Calculated properties

r2SCAN gives the (001) surface of FeSi2 (space group P4/mmm) (15.3 Å film) an E_vac − EF of 5.59 eV. Experimentally, FeSi2 (Cmce) has a work function of 4.7 eV (film, ultraviolet photoelectron spectroscopy).

HSE12s gives monoclinic Zr₂CoS₄ (space group Cm, No. 8) a maximum atom-resolved spin moment of 1.764 μ_B.

PBEsol+DMFT gives orthorhombic Mg₂NiS₄ (space group Imma, No. 74) a maximum long-time d-shell magnetic moment in the paramagnetic phase of 0.097 μ_B, a maximum instantaneous local moment of a d shell of 1.129 μ_B and a QP mass enhancement of 1.080.

r2SCAN gives tetragonal Y₂Sc₃ (space group I4/mmm, No. 139) (remark: doubtful: it includes the strain energy of another functional's geometry) a formation enthalpy of 0.10 eV atom⁻¹.

PBEsol gives orthorhombic LaYIrGa (space group Amm2, No. 38) a bulk elastic modulus of 83 GPa.

OFR2 predicts that monoclinic Ti₈C₂N (space group C2/m, No. 12) has a DOS within ~0.4 eV of EF of 0.861 states/eV per atom.

PBEsol predicts that the (112̄0) rhombohedral Ag₂CuAl₂ surface (space group R3m, No. 160) (8.6-Å-thick slab) has a DOS within ~0.2 eV of EF of 0.361 states/eV per atom.

HSE12s gives the point defect K_Ba (8-fold site) in orthorhombic Ba₃Mn₂S₆ (space group Fmmm, No. 69) (1/9 substitution) a total spin magnetic moment of the cell of 23.83 μ_B and a maximum atom-resolved spin moment of 4.083 μ_B.

SevenNet-l3i5 (machine-learned potential) predicts that In3Se (space group C2/m) (remark: doubtful: it relaxed to a cell whose proportions differ from the given one's by over 8%) has a cell volume per atom of 27.9 A^3/atom.

r2SCAN+D3(BJ)-ATM predicts that the point defect Luᵢ[0] in cubic lutetium fluoride (LuF₃) (space group Pm3̄m, No. 221) (32-atom supercell) has a total spin magnetic moment of the cell of 1 μ_B.

HSE06 predicts that CeRu4Sn6 (space group I-42m) has a calculated smallest direct gap of 0.380 eV.

HSE06 gives trigonal Y₃PtZn₂ (space group P3̄m1, No. 164) a calculated energy band gap of 0.00 eV.

HSE06 gives the point defect V_Nb[0] (site 2 of 2) in triclinic TiNb₄WC₄ (space group P1̄, No. 2) (30-atom supercell) a DOS within ~0.4 eV of EF of 0.288 states/eV per atom.

HSE06 gives V4O9Br (space group Cm) (middle pair) a calculated largest spacing between adjacent energy levels near the Fermi level of 0.825 eV, a calculated gap between the highest occupied and lowest unoccupied levels of 0.393 eV, a total spin magnetic moment of the cell of 2 μ_B and a maximum atom-resolved spin moment of 0.773 μ_B.

TASK predicts that monoclinic Na₂Cd₂PSb (space group Cm, No. 8) has a median of the optical transition energies of 4.219 eV.

HISS gives the (110) surface of W4Rh5Zn (space group P4/mmm) (7.8 Å film) (remark: doubtful: it includes the strain energy of another functional's geometry) a surface energy σ of 3.22 J m-2.

rVV10 gives a neutral Se interstitial in WMo3SSe7 (space group P3m1) (36-atom cell, from the pure elements) a defect formation enthalpy ΔHf of 2.12 eV.

SCAN+rVV10 predicts that vanadium on the Mo site in 2H-molybdenum ditelluride (space group P6₃/mmc, No. 194) (1/8 substitution) has a total spin magnetic moment of the cell of 0.935 μ_B and a maximum atom-resolved spin moment of 0.917 μ_B.

r2SCAN gives the point defect O_N (next to 4 V and 2 W) in orthorhombic V₂W₂CN₃ (space group Fmm2, No. 42) (1/9 substitution) a DOS within ~0.4 eV of EF of 0.395 states/eV per atom.

r2SCAN gives a neutral Hf-on-Ca antisite (site 1 of 2) in Ca2HfZrSb4 (space group P2/m) (32-atom cell) a DOS within ~0.4 eV of EF of 0.293 states/eV per atom.

r2SCAN gives the (100) surface of CaNiSiGe2 (space group I4mm) (6.3 Å film) an average nearest-neighbor distance ⟨dNN⟩ of 2.473 Å, a slab thickness d between the centres of the outermost atoms of 4.470 Å and a shortest interatomic contact of 2.249 Å.

r2SCAN+rVV10 predicts that HfWO4 (space group I41md) has a cell volume per atom of 11.8 A^3/atom.

LDA predicts that Ga2SeS (space group R3m) has a calculated smallest direct gap of 1.083 eV.

r2SCAN predicts that monoclinic BaN₃Br (space group P2₁/m, No. 11) has a median of the optical transition energies of 7.925 eV.

PBEsol gives orthorhombic Mg₂LaPt (space group Cmcm, No. 63) a DOS within ~0.4 eV of EF of 0.570 states/eV per atom.

PBEsol gives rhombohedral Sc₄Rh₂AuCu (space group R3̄m, No. 166) a wavenumber of the lowest-lying optical phonon at the Brillouin zone centre (negative if imaginary) of 63.34 1/cm.

PBEsol+DMFT predicts that the (112̄0) trigonal BaNbRhO₆ surface (space group P312, No. 149) (5.3-Å-thick slab) has a maximum long-time d-shell magnetic moment in the paramagnetic phase of 0.000 μ_B and a maximum instantaneous local moment of a d shell of 1.329 μ_B.

HSE06 gives the (010) monoclinic CdZn₃S₄ surface (space group Cm, No. 8) (9.6-Å-thick slab) a calculated energy band gap of 3.34 eV. In experiments on Cd0.25Zn0.75S (alloy, P63mc), the band gap is 3.2 eV (film, optical absorption).

PBEsol predicts that tetragonal U₂Ir₂Sn (space group P4/mbm, No. 127) has a formation enthalpy of -0.41 eV atom⁻¹.

PBEsol gives a (110) film of Ir₂Co₂NiAl₅ (approximately 8 Å in thickness, {101}-oriented in the parent tetragonal frame, silver in place of the outermost aluminum) a DOS within ~0.2 eV of EF of 0.562 states/eV per atom, a spin polarization around the Fermi energy of -16.51 % and a maximum atom-resolved spin moment of 1.143 μ_B.

rev-vdW-DF2 predicts that the point defect La_Lu in hexagonal LuCuSi (space group P6₃/mmc, No. 194) (1/8 substitution) (remark: doubtful: it includes the strain energy of another functional's geometry) has a substitution energy E_sub of 0.29 eV.

PET-OMat-S (machine-learned potential) gives monoclinic MgCuAgZn₆ (space group Cm, No. 8) a formation enthalpy of -0.04 eV atom⁻¹.